Calculated properties

Task: estimate the PBEsol result for CaIn2O4 (P21/m).
Answer: mean atomic volume 14 A^3/atom

Q: What does MS2 give for orthorhombic Mg2TeSe (Pmc2_1, No. 26)?
A: The mean atomic volume is 30 A^3/atom.

Task: estimate the r2SCAN result for Gd3GaO (Pm-3m) (remark: not the ground state).
Answer: mean atomic volume 22 A^3/atom

Q: What does MACE-MPA-0 (machine-learned potential) give for cubic CaBa3 (Fm-3m, No. 225)?
A: The mean atomic volume is 57 A^3/atom.

Task: estimate the r2SCAN+D3(BJ) result for V3S2 (I4/mmm).
Answer: mean atomic volume 14 A^3/atom

Q: What does PBEsol give for GaAlB2P4 (Pm) (-1.6% biaxial strain in the (100) plane)?
A: The mean atomic volume is 15 A^3/atom.

Task: estimate the PET-MAD-S 1.6 (machine-learned potential) result for tetragonal Hg3PbS4 (I-42m, No. 121).
Answer: mean atomic volume 28 A^3/atom

Task: estimate the SevenNet-0+D3(BJ) (machine-learned potential) result for triclinic Bi3AsO4F4 (P1, No. 1).
Answer: mean atomic volume 17 A^3/atom

Q: What does PET-OMAD-S+D3(BJ) (machine-learned potential) give for rock-salt MgSe (Fm-3m) (+3% biaxial strain in the (110) plane)?
A: The mean atomic volume is 20 A^3/atom.

Q: What does GFN1-xTB (tight binding) give for rock-salt VC (Fm-3m)?
A: The mean atomic volume is 9 A^3/atom.
Measurements on VC (Fm-3m) find a volume of 9.14 Å³/atom (diffraction).

Task: estimate the vdW-DF3-opt1 result for monoclinic BSF (P2_1/m, No. 11).
Answer: mean atomic volume 15 A^3/atom

Q: What does r2SCAN+D3(BJ)-ATM give for ScPS4 (P-1)?
A: The mean atomic volume is 22 A^3/atom.

Q: What does WC give for trigonal Si7Ge9 (P3m1, No. 156) (+0.8% uniaxial strain along [0001])?
A: The mean atomic volume is 22 A^3/atom.

Task: estimate the LDA result for trigonal PbSnGe2Te6 (P312, No. 149) (+1% biaxial strain in the (0001) plane).
Answer: mean atomic volume 31 A^3/atom

Q: What does LDA give for orthorhombic Pd2Ta (Immm, No. 71) (+3.6% biaxial strain in the (001) plane)?
A: The mean atomic volume is 16 A^3/atom.
Measurements on unstrained Pd2Ta (Immm) find a volume of 15.36 Å³/atom (diffraction).

Task: estimate the HSE06+D3 result for H4SnNCl3 (R3) (at 3 GPa).
Answer: mean atomic volume 17 A^3/atom

Q: What does r2SCAN give for tetragonal Au2PtMg3 (P4/mmm, No. 123)?
A: The mean atomic volume is 17 A^3/atom.

Q: What does PET-OMat-S (machine-learned potential) give for orthorhombic AlIn2BSb4 (Amm2, No. 38)?
A: The mean atomic volume is 30 A^3/atom.

Task: estimate the LDA result for Hf2ZrCu (P4/mmm).
Answer: mean atomic volume 18 A^3/atom

Task: estimate the PET-OMAD-S (machine-learned potential) result for trigonal Ti2Fe3Si (P-3m1, No. 164).
Answer: mean atomic volume 12 A^3/atom

Task: estimate the SevenNet-0 (machine-learned potential) result for Ba4SeTe3 (Cmmm).
Answer: mean atomic volume 41 A^3/atom

Q: What does HSE06 give for rhombohedral Al2In2PSb3 (R3m, No. 160)?
A: The mean atomic volume is 30 A^3/atom.

Task: estimate the vdW-DF-cx result for GeF4 (I-43m) (at 2 GPa).
Answer: mean atomic volume 15 A^3/atom
In experiments on GeF4 (I-43m) at ambient pressure, the volume is 16.50 Å³/atom (diffraction).

Task: estimate the r2SCAN+D4 result for tetragonal AlCd2CuS4 (I-4, No. 82).
Answer: mean atomic volume 21 A^3/atom